Task: estimate the DFT-r2SCAN result for BaY<sub>2</sub>TiO<sub>6</sub> (barium yttrium titanium oxide) [#146].
Answer: calculated band gap 2.26 eV

Q: What does DFT-r2SCAN give for YCo<sub>4</sub>Si<sub>2</sub> (yttrium cobalt silicide) [#136]?
A: The calculated band gap is 0.00 eV.

Q: What does DFT-HSE06 give for Pb2Ta2O7 [Ima2]?
A: The calculated band gap is 3.65 eV.

Q: What does DFT-r2SCAN give for Pb<sub>2</sub>Ni<sub>2</sub>O<sub>7</sub> (lead nickel oxide) [#227]?
A: The calculated band gap is 0.00 eV.

Q: What does DD-r2SCANH with spin-orbit coupling give for KGaSe<sub>2</sub> (potassium gallium selenide) [#119]?
A: The calculated band gap is 2.58 eV.

Task: estimate the r2SCAN+U+rVV10 result for CoThCl6 [P21/c].
Answer: calculated band gap 3.11 eV

Q: What does DFT-HSE06 give for germania (GeO<sub>2</sub>) [#14]?
A: The calculated band gap is 3.88 eV.
As measured, GeO2 (rutile, P42/mnm) has a band gap of 4.68 eV (10 K, optical absorption).

Task: estimate the DFT-HSE06 result for silver thiogallate (AgGaS<sub>2</sub>) [#14].
Answer: calculated band gap 2.09 eV
Experimentally, AgGaS2 (I-42d) has a band gap of 2.7 eV.

Q: What does DFT-HSE06 give for LiZn<sub>2</sub>O<sub>2</sub>F [#36]?
A: The calculated band gap is 3.67 eV.

Task: estimate the DD-r2SCANH with spin-orbit coupling result for NaInSe<sub>2</sub> (sodium indium selenide) [#141].
Answer: calculated band gap 1.77 eV

Q: What does DFT-HSE06 give for HgGaTeSeBr [#8]?
A: The calculated band gap is 2.05 eV.

Task: estimate the DFT-r2SCAN result for YCr<sub>2</sub>Fe<sub>2</sub>Al<sub>8</sub> intermetallic [#69].
Answer: calculated band gap 0.00 eV